When a neutral O interstitial in PBr5 (space group Pbcm) (48-atom cell) is calculated with hybrid DFT (HSE06), the calculated largest energy gap near the Fermi level is 2.210 eV and the calculated ε(lowest unoccupied) − ε(highest occupied) is 2.210 eV. We ran hybrid DFT (HSE06) on S substituting for Si in Ca3SiO (space group Imma) (1 in 6) and found that its calculated largest energy gap near the Fermi level is 0.767 eV and its calculated ε(lowest unoccupied) − ε(highest occupied) is 0.000 eV. In experiments on undoped Ca3SiO (Imma), the band gap is 0.87 eV (powder, diffuse reflectance). We ran TM on Zn substituting for Cd in stannite Cu2CdSiTe4 (space group I-42m) (1 in 4) and found that its calculated largest energy gap near the Fermi level is 0.494 eV and its calculated ε(lowest unoccupied) − ε(highest occupied) is 0.494 eV. When delafossite YCuO2 (space group R-3m) is calculated with DD-r²SCANH, the calculated largest energy gap near the Fermi level is 4.479 eV and the calculated ε(lowest unoccupied) − ε(highest occupied) is 4.479 eV. As measured, YCuO2 (phase not stated) has an optical gap of 3.5 eV. We ran PBEsol+D3 on stannite Cu2HgSnTe4 and found that its calculated largest energy gap near the Fermi level is 0.255 eV and its calculated ε(lowest unoccupied) − ε(highest occupied) is 0.000 eV. When Se-site Cl in cinnabar-type HgSe (substituted fraction x = 1/12) is calculated with HSE06+D3(BJ), the calculated largest energy gap near the Fermi level is 0.936 eV and the calculated ε(lowest unoccupied) − ε(highest occupied) is 0.000 eV. Measurements on undoped HgSe (F-43m) find a band gap of 0.0 eV (zero-gap material). We ran GW (G0W0 from r²SCAN) on Ag2 Cd1 S2 Se2 Si1 (space group C2) and found that its calculated largest energy gap near the Fermi level is 1.683 eV and its calculated ε(lowest unoccupied) − ε(highest occupied) is 1.683 eV. When Mg-site Sb in Mg1 O3 V1 (space group Cmcm) (25% Sb-doped) is calculated with DFT-PBEsol, the calculated largest energy gap near the Fermi level is 1.869 eV and the calculated ε(lowest unoccupied) − ε(highest occupied) is 0.445 eV. We ran DD-RSH-CAM on Ag2MnGeS4 (space group I-4) and found that its calculated largest energy gap near the Fermi level is 2.566 eV, its calculated ε(lowest unoccupied) − ε(highest occupied) is 2.566 eV and its largest local spin magnetic moment μ$_{spin}$ is 4.547 μ_B. When Te-site Bi (site 6 of 7) in Mo2 S1 Te7 W2 (space group P1) (substituted fraction x = 1/14) is calculated with rVV10 (remark: doubtful: it relaxed to a cell whose proportions differ from the given one's by over 8%), the calculated largest energy gap near the Fermi level is 0.342 eV and the calculated ε(lowest unoccupied) − ε(highest occupied) is 0.000 eV. When Al2 Ga5 P7 (space group Cm) is calculated with DD-PBE0, the calculated largest energy gap near the Fermi level is 2.212 eV and the calculated ε(lowest unoccupied) − ε(highest occupied) is 2.212 eV. When a neutral Ag vacancy (site 2 of 2) in Ag2 Ba1 S1 Si1 Te3 (space group P1) (supercell of 32 atoms) is calculated with hybrid DFT (HSE06), the calculated largest energy gap near the Fermi level is 1.171 eV and the calculated ε(lowest unoccupied) − ε(highest occupied) is 0.000 eV. When Ca1 O4 V2 (space group I4$_1$/amd) is calculated with hybrid DFT (HSE06), the calculated largest energy gap near the Fermi level is 2.499 eV, the calculated ε(lowest unoccupied) − ε(highest occupied) is 2.499 eV and the largest local spin magnetic moment μ$_{spin}$ is 1.649 μ_B. Experiment gives Ca1 O4 V2 (calcium ferrite type, Pnma) an optical gap of 0.07 eV (polycrystal, onset of interband conductivity, optical conductivity). Experiment gives Ca1 O4 V2 (monoclinic distorted CaFe2O4-type, P21/c) an ordered moment of 0.97 μB (single crystal, for V, 6 K, single-crystal neutron diffraction). We ran HISS on In-site Al in Ag2 Ga1 In1 Te4 (space group I$\bar{4}$2m) (substituted fraction x = 1/4) and found that its calculated largest energy gap near the Fermi level is 1.063 eV and its calculated ε(lowest unoccupied) − ε(highest occupied) is 1.063 eV. In experiments on AgGa0.5In0.5Te2 (alloy, I-42d), the band gap is 1.16 eV (film, 295 K, optical absorption edge). We ran hybrid DFT (HSE06) on Sn2Sb2Se5 (space group P-3m1) and found that its calculated largest energy gap near the Fermi level is 0.436 eV and its calculated ε(lowest unoccupied) − ε(highest occupied) is 0.436 eV. When a neutral Sc vacancy (site 1 of 3) in Al4 In1 N8 Sc3 (space group Cm) (supercell of 32 atoms) is calculated with hybrid DFT (HSE06), the calculated largest energy gap near the Fermi level is 2.566 eV and the calculated ε(lowest unoccupied) − ε(highest occupied) is 0.000 eV. We ran DD-r²SCANH on Br-site Se in Br1 Cl3 Ta1 (space group Immm) (substituted fraction x = 1/8) and found that its calculated largest energy gap near the Fermi level is 2.512 eV, its calculated ε(lowest unoccupied) − ε(highest occupied) is 2.512 eV, its total spin moment per cell is 1 μ_B and its largest local spin magnetic moment μ$_{spin}$ is 0.379 μ_B. When Se-site Si in skippenite (Bi$_2$Se$_2$Te) (substituted fraction x = 1/14) is calculated with r²SCAN+rVV10, the calculated largest energy gap near the Fermi level is 0.356 eV and the calculated ε(lowest unoccupied) − ε(highest occupied) is 0.146 eV. Experiment gives undoped Bi2Se2Te (alloy, R-3m) a band gap of 0.25 eV (ARPES at 10-80 K). We ran r²SCAN+rVV10 on a neutral La-on-K antisite in K1 La1 O6 Ti2 (space group Imm2) (supercell of 40 atoms) and found that its calculated largest energy gap near the Fermi level is 2.766 eV and its calculated ε(lowest unoccupied) − ε(highest occupied) is 0.000 eV. We ran B1WC on O-site S in C2 Fe1 Li1 O6 (space group R$\bar{3}$) (substituted fraction x = 1/24) (remark: not the ground state) and found that its calculated largest energy gap near the Fermi level is 1.878 eV, its calculated ε(lowest unoccupied) − ε(highest occupied) is 1.878 eV, its total spin moment per cell is 16 μ_B and its largest local spin magnetic moment μ$_{spin}$ is 4.189 μ_B. We ran RS-DDH on a neutral Sr self-interstitial in Mo1 O6 Sr3 (space group R$\bar{3}$) (supercell of 40 atoms) (remark: doubtful) and found that its calculated largest energy gap near the Fermi level is 2.487 eV. We ran hybrid DFT (HSE06) on S substituting for O (4-fold site) in Mn2Sb2O7 (space group Fd-3m) (1 in 28) (remark: not the ground state) and found that its calculated largest energy gap near the Fermi level is 1.096 eV, its calculated ε(lowest unoccupied) − ε(highest occupied) is 1.096 eV, its total spin moment per cell is 40 μ_B and its largest local spin magnetic moment μ$_{spin}$ is 4.473 μ_B. We ran WC on Hg-site Cu in Cd2 Hg1 Te4 Zn1 (space group Pm) (substituted fraction x = 1/4) and found that its calculated largest energy gap near the Fermi level is 0.307 eV and its calculated ε(lowest unoccupied) − ε(highest occupied) is 0.000 eV. We ran HSEsol on Te-site Se (site 2 of 4) in Pb5 Sn1 Te6 (space group P2/m) (substituted fraction x = 1/12) (remark: doubtful: the cells may differ in a second way, such as a distortion that only some of them made, so their differences needn't come from the stated change) and found that its calculated largest energy gap near the Fermi level is 0.878 eV and its calculated ε(lowest unoccupied) − ε(highest occupied) is 0.878 eV. We ran hybrid DFT (HSE06) on Al substituting for Ga (next to 4 As) in In2GaAs2Sb (space group Pmm2) (1 in 4) and found that its calculated largest energy gap near the Fermi level is 0.319 eV and its calculated ε(lowest unoccupied) − ε(highest occupied) is 0.319 eV. When Al6 As1 P2 Sb3 (space group P3m1) is calculated with hybrid DFT (HSE06), the calculated largest energy gap near the Fermi level is 0.907 eV and the calculated ε(lowest unoccupied) − ε(highest occupied) is 0.907 eV. When Pb-site Sn in Ca1 Pb1 Sr1 (space group Pnma) (substituted fraction x = 1/8) is calculated with DFT (LDA), the calculated largest energy gap near the Fermi level is 0.354 eV and the calculated ε(lowest unoccupied) − ε(highest occupied) is 0.354 eV. We ran TASK on Mg1 O2 (space group Pa$\bar{3}$) and found that its calculated largest energy gap near the Fermi level is 5.264 eV and its calculated ε(lowest unoccupied) − ε(highest occupied) is 5.264 eV. In the lab, Mg1 O2 (Pa-3) shows an optical gap of 4.41 eV (nanostructure, UV-Vis absorption). When Mg-site Ga (site 2 of 2) in Hg1 Mg3 S4 (space group Pmn2$_1$) (substituted fraction x = 1/12) is calculated with hybrid DFT (HSE06), the calculated largest energy gap near the Fermi level is 2.925 eV and the calculated ε(lowest unoccupied) − ε(highest occupied) is 0.000 eV. When Br substituting for Se (site 3 of 4) in In3GaSe4 (space group R3m) (1 in 16) is calculated with SOGGA11 (remark: doubtful: the moment doesn't fit the electron count, so bands are partly filled on this k-mesh), the calculated largest energy gap near the Fermi level is 0.587 eV and the calculated ε(lowest unoccupied) − ε(highest occupied) is 0.000 eV. We ran hybrid DFT (HSE06) on Pb-site Sn (next to 3 Se) in Cd1 Pb1 Se1 Te1 (space group P1) (substituted fraction x = 1/9) and found that its calculated largest energy gap near the Fermi level is 0.801 eV and its calculated ε(lowest unoccupied) − ε(highest occupied) is 0.801 eV. When Sn7Si5 (space group Pm) is calculated with hybrid DFT (HSE06), the calculated largest energy gap near the Fermi level is 0.577 eV and the calculated ε(lowest unoccupied) − ε(highest occupied) is 0.577 eV.